| Crystal | Symmetry | System | Theory | Remark | Result | expt. |
|---|---|---|---|---|---|---|
| cubic KNbO3 | - | - | SevenNet-0 (machine-learned potential) | - | E_form -2.5 eV per atom | KNbO3 (orthorhombic perovskite, Amm2): formation enthalpy -2.769 eV/atom (powder, 298 K, oxide melt solution calorimetry with thermochemical cycle) |
| Sr2RuNbO6 | I4/m | +0.75% biaxial strain in the (001) plane | hybrid DFT (HSE06) | - | max. atomic spin moment ms 0.668 Bohr magnetons | - |
| Ga3AlAs3Sb | P3m1 | +2.4% biaxial strain in the (10-10) plane | PET-OMat-S (machine-learned potential) | - | volume per atom 26 Å3/atom | - |
| MgAgAs-type TiPtGe | - | - | DFT (PBE) | - | lowest optical phonon frequency at Γ (imaginary shown as negative) 189.8 cm⁻¹; relative permittivity εr (electronic contribution, averaged over directions) 19.80; zero-frequency electronic refractive index (directional average) 4.450; birefringence n∥ − n⊥ relative to the optic axis 0.000 | - |
| HgTe | F-43m | - | MACE-MPA-0 (machine-learned potential) | - | polycrystalline longitudinal sound velocity 2.796 km/s; aggregate shear-wave velocity VS 1.406 km/s; Debye characteristic temperature from elastic data 140.8 K | longitudinal speed of sound 2.76 km/s (298 K), Debye temperature 148 K (zincblende, calorimetric, low-temperature limit) |
| V4Ni4SnSi3 | P-43m | -1.6% uniaxial strain along [111] | DFT (PBE) | - | lattice parameter a 5.575 Å; density ρ 6.149 g/cc; average nearest-neighbor distance 2.356 Å; shortest V–neighbor distance in the first coordination shell 2.262 Å; maximum first-shell bond length around vanadium 2.478 Å; average transverse strain 0.473 % | - |
| HfZr2N3 | I4/mmm | - | DFT (PBEsol) | doubtful: it includes the strain energy of another functional's geometry | E_form -2.0 eV per atom | - |
| NbSiC2 | P-4m2 | - | optB88-vdW | - | E_form 0.2 eV per atom | - |
| zinc-blende GaP | F-43m | - | DFT (PBE) | without LO-TO splitting | highest optical phonon frequency at Γ 343 cm⁻¹ | highest zone-centre phonon 367 cm⁻¹ (zinc blende, Raman spectroscopy) |
| HfTi3Si3Ge | Pm | - | PET-OMAD-S (machine-learned potential) | - | volume per atom 15 Å3/atom | - |
| Ta2NbC3 | Immm | - | DFT (PBE) | - | volume per atom 11 Å3/atom | - |
| InGaAlP3 | Cm | at p = 4 GPa | PBEsol+D3(BJ) | - | theoretical Eg 1.3 eV | - |
| FeCoNi | Imm2 | ε_[100] = +2%, uniaxial | DFT (PBEsol) | - | volume per atom 11 Å3/atom | - |
| LiBF4 | Cmcm | - | SevenNet-0+D3(BJ) (machine-learned potential) | - | E_form -2.9 eV per atom | LiBF4 (P3121): formation enthalpy -1876 kJ/mol (298 K) |
| Zr4SSe7 | - | sheet | HSE06@PBE | - | theoretical Eg 1.4 eV | - |
| tetradymite-type Sb2SeTe2 | R-3m | +2% biaxial strain in the (0001) plane | PBE+D3(BJ) | without LO-TO splitting | highest optical phonon frequency at Γ 173 cm⁻¹ | unstrained Sb2SeTe2 (rhombohedral tetradymite-type, R-3m): highest zone-centre phonon 168 cm⁻¹ (300 K, polarised micro-Raman) |